DFT results

Calculations on trigonal In₅Ga₃Se₇S in P3m1, #156 (P = 0.5 GPa) with rev-vdW-DF2 yield an average volume per atom of 27.2 A^3/atom.
With r2SCAN-L, we obtain for cubic Mg₆PbO₈ in Fm-3m, #225 an average volume per atom of 10.6 A^3/atom.
With TM, we obtain for monoclinic AuSnSb in C2, #5 (remark: doubtful: it relaxed to a cell whose proportions differ from the given one's by over 8%) an average volume per atom of 25.6 A^3/atom.
With MACE-MPA-0 (machine-learned potential), we obtain for orthorhombic Sr₂Ti₂O₅ in Pmmm, #47 an average volume per atom of 13.6 A^3/atom.
Calculations on cubic Sc₂Pt₆B in Fm-3m, #225 with OFR2 yield an average volume per atom of 15.1 A^3/atom.
Calculations on orthorhombic MnB₂ in Pmmn, #59 with PBEsol yield an average volume per atom of 7.6 A^3/atom. Experimentally, MnB2 (P6/mmm) has a volume of 7.92 Å³/atom (diffraction).
With MACE-MPA-0 (machine-learned potential), we obtain for HgSnN2 in I-42d an average volume per atom of 16.7 A^3/atom.
Calculations on tetragonal Ni₅GaP in P4/mmm, #123 ((100) biaxial strain, ε = -1%) with HSE03 yield an average volume per atom of 11.1 A^3/atom.
Calculations on tetragonal MoCo₄Al₅ in P4/mmm, #123 ((001) biaxial strain, ε = +1.2%) with r2SCAN+SOC yield an average volume per atom of 12.2 A^3/atom.
With rev-vdW-DF2, we obtain for rhombohedral As₂SSe₂ in R-3m, #166 (P = 2 GPa) an average volume per atom of 21.3 A^3/atom.
Calculations on chalcopyrite CdSnAs2 in I-42d (+2% uniaxial strain along [100]) with MACE-MPA-0 (machine-learned potential) yield an average volume per atom of 29.5 A^3/atom.
With MS-B86bl, we obtain for tetragonal HfZrN₂O in I4mm, #107 an average volume per atom of 17.6 A^3/atom.